Within r2SCAN+rVV10, AgSnCl7 in C2/m is found to have a cell volume per atom of 25.5 Å3/atom.

Within DFT (r2SCAN), KPd2Tl in P63/mmc is found to have a cell volume per atom of 27.5 Å3/atom.

Within DFT (r2SCAN), layered lithium iron(III) oxide in R-3m is found to have a cell volume per atom of 9.1 Å3/atom.

Within DFT (r2SCAN), CsPaSe3 in Pm-3m is found to have a cell volume per atom of 33.7 Å3/atom.

Within hybrid DFT (HSE06), Ba2LaRuO6 in R-3 is found to have a cell volume per atom of 15.5 Å3/atom. In experiments on Ba2LaRuO6 (P-1), the volume is 15.59 Å³/atom (diffraction).

CrOsBr8 in P2 was studied in r2SCAN+rVV10, where its cell volume per atom equals 27.6 Å3/atom.

FeBr2 (iron(II) bromide) in Pnnm was studied in r2SCAN+U+rVV10, where its cell volume per atom equals 24.8 Å3/atom. Experiment gives FeBr2 (P-3m1) a volume of 25.63 Å³/atom (293 K, diffraction).

MnReF6 in R-3 was studied in r2SCAN+U, where its cell volume per atom equals 13.9 Å3/atom.

Re6Co16Si7 in Fm-3m was studied in DFT (r2SCAN), where its cell volume per atom equals 11.4 Å3/atom.

Within DFT (r2SCAN), ScRhBi in P-62c is found to have a cell volume per atom of 20.2 Å3/atom.

Tl3VO4 (thallium(I) orthovanadate) in P63 was studied in DFT (PBE), where its cell volume per atom equals 25.9 Å3/atom.

Within DFT (r2SCAN), NaCaBi in F-43m is found to have a cell volume per atom of 34.9 Å3/atom.

Within r2SCAN+U, Mn2F7 in P-1 is found to have a cell volume per atom of 12.8 Å3/atom.

BaPb2F6 in P-6 was studied in HSEsol, where its cell volume per atom equals 15.8 Å3/atom.

Be5(SO4)3Cl4 in P-4 was studied in hybrid DFT (HSE06), where its cell volume per atom equals 13.9 Å3/atom.

low-cristobalite AlPO4 in C2221 was studied in DFT (r2SCAN), where its cell volume per atom equals 14.7 Å3/atom. As measured, AlPO4 (P3121) has a volume of 12.86 Å³/atom (diffraction).

HfTaN3 in Pnma was studied in DFT (r2SCAN), where its cell volume per atom equals 10.5 Å3/atom.

Pd2Cu5Sn in P4/mmm was studied in DFT (r2SCAN), where its cell volume per atom equals 13.6 Å3/atom.

Within r2SCAN+rVV10, CsLa2Cl7 in Cmcm is found to have a cell volume per atom of 29.8 Å3/atom.

BaFeON in P21 was studied in DFT (PBE), where its cell volume per atom equals 18.3 Å3/atom.

Within DFT (r2SCAN), ScOCl (scandium oxychloride) in Pmmn is found to have a cell volume per atom of 19.2 Å3/atom.

Within r2SCAN+rVV10, Ag2ReICl5 in Imma is found to have a cell volume per atom of 27.1 Å3/atom.

TlAuS3 in C2/c was studied in r2SCAN+rVV10, where its cell volume per atom equals 24.7 Å3/atom.

Within DFT (r2SCAN), Gd4O5Se in P-3m1 is found to have a cell volume per atom of 16.0 Å3/atom.